Calculated properties

With r2SCAN+U, we obtain for CaZn₈Fe₃(PO₄)₈ in P1̄ an enthalpy of formation of -2.29 eV per atom. With r2SCAN, we obtain for the uranium rhenium boride UReB₃ in P6₃/mmc an enthalpy of formation of -0.58 eV per atom. Calculations on the Ni-Mn-Ga compound Ni₂MnGa in P4/mmm with r2SCAN yield an enthalpy of formation of -0.36 eV per atom. As measured, Ni2MnGa (Fm-3m) has a formation enthalpy of -119 kJ/mol, or -0.309 eV per atom (give or take 0.04, by high-temperature direct reaction calorimetry). Calculations on Y8C5 in C2/m with r2SCAN yield an enthalpy of formation of -0.37 eV per atom.